Formula & Space group & Case & Functional & Calculated E$_g$ [eV] & experiment \\
\hline
orthorhombic Pt$_2$Pd$_2$GeSi & Pmmm, No. 47 & - & DFT-PBEsol & 0.0 & - \\
delafossite silver aluminum oxide & R$\bar{3}$m, No. 166 & -1.2% [0001] uniaxial strain & HSE06@PBE & 2.9 & unstrained AgAlO2 (3-layer polytype, R-3m): band gap 3.2 eV (powder, diffuse reflectance) \\
tetragonal NaMnVF$_6$ & P4$_2$nm, No. 102 & (001) plane strained biaxially by -0.5% & DFT (LDA) & 0.0 & - \\
ZrCl4 & P2/c & - & HSE06@PBE & 5.2 & - \\
Ga2Al4AsPSb4 & P3m1 & - & GLLB-SC & 0.8 & - \\
Mo2CrN3 & R32 & - & DFT-PBEsol & 0.0 & - \\
tetragonal tungsten trisulphide & P4/nmm, No. 129 & pressure: 1 GPa & r2SCAN+rVV10 & 0.0 & - \\
orthorhombic Sn$_2$GeSiO$_8$ & Pmmm, No. 47 & +1.6% [100] uniaxial strain & mBJ & 2.4 & - \\
trigonal Al$_2$AsSb & P3m1, No. 156 & - & B3PW91 & 1.4 & - \\
zincblende SiGe & F$\bar{4}$3m, No. 216 & - & PBE+D2 & 0.6 & Si0.5Ge0.5 (alloy, amorphous): optical gap 1.43 eV (film, hydrogenated a-Si,Ge:H, about 50 at.% Ge, magnetron sputtered, Tauc plot) \\
trigonal CoIr & P$\bar{3}$m1, No. 164 & - & vdW-DF-cx & 0.0 & - \\
spinel magnesium gallate & Fd$\bar{3}$m, No. 227 & (001) plane strained biaxially by +3% & PW91 & 3.4 & - \\